orthorhombic IrMnSi (No. 62) was studied in MACE-MPA-0 (machine-learned potential), where its average volume per atom equals 14.0 Å³ per atom.
monoclinic SiSn₇ (No. 8) was studied in MACE-MPA-0 (machine-learned potential), where its average volume per atom equals 33.3 Å³ per atom.
Within PBEsol+D3(BJ), SbSeI (Pnma) (-0.5% uniaxial strain along [100]) is found to have an electron effective mass of 0.24 m0.
Within rev-vdW-DF2, trigonal MoS₂Se₂Ta (No. 156) (+1.5% shear strain between [1-100] and [11-20]) is found to have a mean density of states in a window of roughly ±0.2 eV centred on EF of 0.433 states/eV per atom, a total energy per atom referenced to zero strain of 0.943 meV per atom and a shearing stress (τ) of 0.974 GPa.
Within PBE+D3, In2SeS (Pmn21) (-0.8% biaxial strain in the (001) plane) is found to have an electron effective mass of 0.29 m0.
Within rigid-ion Morse (force field), rhombohedral GeMg₂O₆Sn (No. 146) (remark: without LO-TO splitting) is found to have an ω_max(Γ) of 805 1/cm.
Within r2SCAN, monoclinic Si₄Ti₃Zr (No. 9) (+1.5% biaxial strain in the (001) plane) is found to have an average volume per atom of 15.9 Å³ per atom.
Within PBE+D4, hexagonal thallium gallium disulfide (No. 187) (remark: doubtful: the gap is so narrow that the bands may be inverted) is found to have a reciprocal of the direction-averaged inverse hole effective mass of 0.189 m0.
Within PBEsol, monoclinic Ge₄Si₂Ti₂W (No. 5) (+1.6% uniaxial strain along [010]) is found to have a mean density of states in a window of roughly ±0.2 eV centred on EF of 0.307 states/eV per atom, a total energy per atom referenced to zero strain of 3.213 meV per atom and a uniaxial stress (tension positive) of 4.385 GPa.
hexagonal CoGe₂Mn₂Ni (No. 187) (-1.5% biaxial strain in the (0001) plane) was studied in PBEsol, where its average volume per atom equals 11.7 Å³ per atom.
Within PBE, monoclinic Al₂Ga₆NP₇ (No. 6) (-0.8% biaxial strain in the (100) plane) is found to have an a-axis lattice constant of 9.338 angstrom, a lattice parameter b of 3.787 angstrom, a c of 9.255 angstrom, a ρ of 3.780 g cm⁻³, a ⟨dNN⟩ of 2.270 angstrom and a shortest center-to-vertex distance in the P coordination polyhedron of 2.333 angstrom.
Within PBE, tetragonal CaO₂Zn (No. 115) is found to have an enthalpy of formation of -2.08 eV per atom.
Within LDA, hexagonal S₄VZr (No. 187) (+1% biaxial strain in the (0001) plane) is found to have a net spin moment of 0.08 μB/atom.
Within r2SCAN+rVV10, InGaZnO4 (R3m) is found to have an electron effective mass of 0.22 m0. In the lab, InGaZnO4 (amorphous) shows an electron mass of 0.34 m_e.
zinc-blende CdS (F-43m) (+1.5% biaxial strain in the (111) plane) was studied in PBE (remark: without LO-TO splitting), where its ω_max(Γ) equals 211 1/cm. When CdS (F-43m) is measured, the highest zone-centre phonon is 246 cm⁻¹ (film, 4.1 nm, 100 K, in situ resonant Raman).
orthorhombic O₄SiSn (No. 65) (+0.5% uniaxial strain along [001]) was studied in PBEsol, where its average volume per atom equals 10.0 Å³ per atom.